cervantite (antimony(III,V) oxide) | HSE06 | calculated least direct gap: 3.36 eV; vs measured: band gap = 3.26 eV (powder, UV-vis absorption at room temperature)
GdCd₄O(BO₃)₃ [Cm], on the r2SCAN structure | TASK | calculated band gap: 3.77 eV
Ba3V4O13 [C2/c] | revPBE+D3 | volume: 17.0 Å³ per atom; vs measured: volume = 16.68 Å³/atom (diffraction)
potassium gallium tin selenide KGaSnSe₄ [I222] | r2SCANh | formation energy: -0.87 eV per atom
Ag2PdO2 [Immm], on the r2SCAN structure | evGW0 | calculated least direct gap: 1.82 eV
caesium manganese bromide [P6₃/mmc] | r2SCAN+rVV10 | formation energy: -1.62 eV per atom
CsCl-type caesium iodide | vdW-DF2 | formation energy: -1.67 eV per atom; vs measured: formation enthalpy = -83.9 kcal/mol, or -1.82 eV/atom (298 K)
metallic rhodium [Fm3̄m] | LAK | lattice constant a: 3.870 Å; vs measured: a = 3.803 Å (fcc, 298 K)
tetragonal Mn2Sb [P4/nmm] | vdW-DF-cx | spin moment of Mn: 3.14 μB; vs measured: ordered moment = 3.87 μB (single crystal, for Mn, single-crystal neutron diffraction extrapolated to 0 K)
potassium tin sulfide K₂Sn₂S₅ [C2/c] | HSE06, corrected for spin-orbit coupling | formation energy: -0.83 eV per atom
calcium magnesium silicide [Pnma] | optB86b-vdW | formation energy: -0.49 eV per atom
Na₂ZnGe₂S₆ [Cc], on the r2SCAN structure | r2SCAN0 | calculated least direct gap: 4.45 eV; vs measured: band gap = 3.25 eV